| crystal | space group | system | functional | V/N [Å³ per atom] | experimental value |
|---|---|---|---|---|---|
| 6H-ZnS | - | under biaxial strain of -1.6% in the (0001) plane | PET-OMat-S (machine-learned potential) | 20 | unstrained ZnS (16-layer polytype, P63mc): volume 19.78 Å³/atom (diffraction) |
| trigonal ZrCo2Si6 | P-3m1 | - | PBE | 15 | - |
| cubic Ni12TbNa16 | I-43m | - | PBE | 19 | - |
| delta′-NbN | P63/mmc | - | PBEsol | 11 | volume 10.55 Å³/atom (diffraction) |
| GaAlP2 | R3m | -4.5% biaxial strain in the (0001) plane | PBE | 20 | - |
| tetragonal InNa3 | I4/mmm | P = 6 GPa | PET-OMat-S (machine-learned potential) | 23 | - |
| B-Ta2O5 | C2/c | P = 4 GPa | PBEsol | 12 | Ta2O5 (Pmmm) at ambient pressure: volume 12.73 Å³/atom (diffraction) |
| tetragonal TaSbO5 | I4mm | P = 7.5 GPa | PBE | 18 | - |
| monoclinic SnSiO4 | P2 | - | PET-OMat-S (machine-learned potential) | 16 | - |
| Co4GeSi3 | R3 | - | PBEsol | 11 | - |
| tetragonal PbLi4Se2I2 | P4/mmm | uniaxial [100] strain of +3.6% | PBE | 29 | - |
| trigonal Ga2InB3N6 | P3m1 | P = 4.5 GPa | PET-MAD-S 1.6 (machine-learned potential) | 9 | - |
| BaSrMo2O6 | P4/mmm | +2% biaxial strain in the (110) plane | PBEsol | 13 | - |
| monoclinic CoRu | P2/m | - | PBE | 12 | - |
| orthorhombic NiPtSi2 | Pmn2_1 | uniaxial [010] strain of -0.5% | PBEsol | 13 | - |
| trigonal BiTe | P-3m1 | - | PBE+D3(BJ) | 34 | volume 33.89 Å³/atom (diffraction) |
| trigonal Ga5InAs6 | P31m | - | PET-MAD-S 1.6 (machine-learned potential) | 24 | - |
| tetragonal TiHfO4 | I-4m2 | uniaxial [001] strain of -1% | PBE | 13 | - |
| monoclinic Hf2TiSiO8 | Pm | - | r²SCAN | 11 | - |
| orthorhombic Sn2Ag5Zr | Pmm2 | under biaxial strain of -1% in the (100) plane | PBEsol | 19 | - |
| HfMoCP | P3m1 | - | PET-OMAD-S (machine-learned potential) | 13 | - |
| rhombohedral Hf2Si | R-3m | - | LDA | 20 | - |
| C15b SnCu4Mg | - | uniaxial [110] strain of -2% | PET-OMat-S (machine-learned potential) | 15 | - |
| cubic AlNi3 | Fm-3m | - | PBEsol | 11 | - |
| cubic PdCo3Fe4 | Im-3m | - | PBEsol | 12 | - |
| rhombohedral Al2Ga3PAs4 | R3m | uniaxial [0001] strain of -1% | GFN1-xTB (tight binding) | 23 | - |
| monoclinic Sn2Ge2STe3 | Cm | under biaxial strain of -2% in the (010) plane | PET-MAD-S 1.6 (machine-learned potential) | 28 | - |
| orthorhombic ZrTi4N5 | Immm | - | PET-MAD-S 1.6 (machine-learned potential) | 10 | - |
| fluorite-type CuAl2 | - | under biaxial strain of +3% in the (001) plane | PBE | 17 | unstrained CuAl2 (I4/mcm): volume 14.96 Å³/atom (diffraction) |
| monoclinic In2TeSe | Cm | uniaxial [100] strain of -0.8% | PBE+D3(BJ) | 32 | - |
| Sn3Si5 | Cmm2 | -1% uniaxial strain along [100] | LDA | 24 | - |
| orthorhombic PtMnTe2 | Pmma | uniaxial [100] strain of +2% | PET-OMat-S (machine-learned potential) | 22 | - |